Calculated properties

- ordered Ga0.25Al0.75As (Pmm2, No. 25): PET-MAD-S 1.6 (machine-learned potential) mean atomic volume 23 Å^3/atom
- Ga2Al2BSb5 (R3m): r2SCAN mean atomic volume 27 Å^3/atom
- stannite-type SnCdCu2S4: PET-OMAD-S (machine-learned potential) mean atomic volume 21 Å^3/atom
- Fe4SbAs (Imma): SCAN+rVV10 (remark: doubtful) mean atomic volume 15 Å^3/atom
- Ga2Al2PBi3 (R3m): PBEsol mean atomic volume 29 Å^3/atom
- Ca3PbO5 (P-43m): HSE06 mean atomic volume 16 Å^3/atom
- SnInMg4 (P4/mmm, No. 123): MS-B86bl mean atomic volume 27 Å^3/atom
- Zr2InN (P63/mmc), +1.5% biaxial strain in the (0001) plane: HSE06 mean atomic volume 18 Å^3/atom
- CuBaP (P-6m2, No. 187): r2SCAN mean atomic volume 23 Å^3/atom
- Ca2CrMoO8 (I-4m2): LDA mean atomic volume 13 Å^3/atom
- TaNb5Co2 (I4/mmm): LDA mean atomic volume 15 Å^3/atom
- Ni2Ge (P63/mmc), -1% biaxial strain in the (11-20) plane: PET-OMat-S (machine-learned potential) mean atomic volume 12 Å^3/atom
- ZnInGaHfN4 (Pm): HSE06 mean atomic volume 13 Å^3/atom
- ordered Cs1.5Rb0.5CuAs (Pm, No. 6): PET-OMAD-S (machine-learned potential) mean atomic volume 33 Å^3/atom
- Pb4SrSe5 (Immm, No. 71): HSE06 mean atomic volume 30 Å^3/atom
- Au2CaSi2 (I4/mmm, No. 139): r2SCAN mean atomic volume 19 Å^3/atom; vs experiment: volume 18.70 Å³/atom (diffraction)